Simulation summary

Zr₄HfC₄ in P1̄, triclinic was studied in DFT-r2SCAN, where its density equals 7.55 g/cm³, its energy above competing phases equals 2 meV/atom, its cohesive energy equals 7.59 eV/atom and its states at Fermi level equals 0.29 per eV per atom.
Within PET-OMat, harmonic, on a structure that the potential relaxed and DFT didn't, CrMoTi₂ in Pmma, orthorhombic is found to have a lowest optical phonon at Γ (negative if imaginary) by a learned potential of 99 cm⁻¹, a highest phonon at Γ without the LO shift by a learned potential of 292 cm⁻¹, a lowest phonon among the waves that double the cell (negative if imaginary) by a learned potential of 51 cm⁻¹, a most imaginary phonon (negative, or 0 if there is none) by a learned potential of 0 cm⁻¹, a top of the phonon spectrum by a learned potential of 306 cm⁻¹ and a mean phonon frequency by a learned potential of 191 cm⁻¹.
Cu2Ni3S4 in P21/c (no spin) was studied in r2SCAN+rVV10, where its formation energy equals -0.34 eV per atom.
TiReO4 in C2/m was studied in DFT-r2SCAN, where its bulk modulus equals 238 GPa.
HfRhO₄ in P2₁/m, monoclinic was studied in DFT-r2SCAN, where its net magnetic moment equals 0.00 μB per atom.
Zr₂CuO₅ in Cmmm, orthorhombic was studied in DFT-r2SCAN, where its formation energy equals -2.90 eV per atom.
Within DFT-r2SCAN, Fe₂Ca₅N₆ in C2/c, monoclinic is found to have a net magnetic moment of 0.00 μB per atom.
Within r2SCAN+U+rVV10, FeSnSe2O6 in P1 is found to have a density of 5.09 g/cm³ and an energy above competing phases of 71 meV/atom.
Within DFT-PBEsol, the VTiAs₂ (0 1 1) surface in P2₁/m, monoclinic is found to have a surface energy of 1.47 J/m².
LiBe2AlO4 in R-3m was studied in r2SCANh, where its net magnetic moment equals 0.00 μB per atom.
Within DFT-r2SCAN, Au₂V₅Nb in P4̄m2, tetragonal is found to have a bulk modulus of 166 GPa.
the RbAgNO₃F (112̄1) surface in P6̄m2, hexagonal was studied in DFT-r2SCAN, where its surface energy equals 0.24 J/m².
Within r2SCAN+U, AlMn₂O₂F₃ in Cc, monoclinic is found to have a largest atomic moment of 4.16 μB, a magnetisation of 0.00 T and a lead of parallel spins over the best other order of -21 meV per magnetic atom.
Experimentally, Al2SiO5 (Pnnm) has a formation enthalpy of -2592 kJ/mol (andalusite, 298.15 K). Al2SiO5 in Pnnm was studied in DFT-HSE06, where its formation energy equals -3.07 eV per atom.
Experiment gives FeO (Fm-3m) an ordered moment of 4.03 μB (for Fe, for the composition Fe₀.₉₉O, at 8 K, by neutron diffraction, on a powder). FeO in Ama2, orthorhombic was studied in r2SCAN+U, where its largest atomic moment equals 3.31 μB, its magnetisation equals 0.00 T and its lead of parallel spins over the best other order equals -71.1 meV per magnetic atom.
InMg₂C in Cm, monoclinic was studied in DFT-r2SCAN, where its volume equals 19.3 Å³ per atom.